Calculations on scheelite-type BaWO4 with HSE06 yield a calculated bandgap energy of 6.3 eV.

Calculations on Li3CuGaAl3Ge8N16 [P1] with HSE06 yield a calculated bandgap energy of 2.9 eV.

Calculations on orthorhombic B2 Fe7 [No. 65] with r²SCAN yield a calculated bandgap energy of 0.0 eV.

With r²SCAN+rVV10, we obtain for tetragonal O4 Sr5 [No. 129] a calculated bandgap energy of 0.0 eV.

Measurements on Ge1 Se1 (Pnma) find a band gap of 1.0 eV (single crystal, optical absorption). Calculations on hexagonal Ge1 Se1 [No. 186] with HSE06 yield a calculated bandgap energy of 1.8 eV.

Calculations on Mg9HgAl4Se16 [C2] with r²SCAN yield a calculated bandgap energy of 2.4 eV.

Calculations on rhombohedral B14 Cd6 O42 Tc1 Zr7 [No. 148] with HSE06 yield a calculated bandgap energy of 3.5 eV.

With HSE06, we obtain for trigonal Al5 Ga6 In1 O18 [No. 143] a calculated bandgap energy of 5.3 eV.

Calculations on monoclinic Nb2 O9 Pb3 Zn1 [No. 8] with r²SCAN yield a calculated bandgap energy of 2.7 eV.

Calculations on triclinic ordered CuIn0.5Al0.5Se1.5S0.5 [No. 1] with r²SCAN+rVV10 yield a calculated bandgap energy of 0.8 eV.

Calculations on monoclinic Au1 La1 N2 [No. 10] with HSE06 yield a calculated bandgap energy of 0.0 eV.

Experiment gives SnO2 (rutile, P42/mnm) a band gap of 3.6 eV (single crystal). Calculations on SnO2 [Pbcn] with HSE06 yield a calculated bandgap energy of 3.1 eV.

With HSE06, we obtain for Cs2CaSiTe4 [I-42m] a calculated bandgap energy of 2.5 eV.

With DD-r²SCANH with spin-orbit coupling, we obtain for monoclinic Ag1 La2 O2 P1 [No. 12] a calculated bandgap energy of 1.6 eV.

With HSE06, we obtain for trigonal ordered BaHf0.5Ti0.5S3 [No. 156] a calculated bandgap energy of 0.5 eV.

With HSE06, we obtain for Se2S [C2] a calculated bandgap energy of 2.9 eV.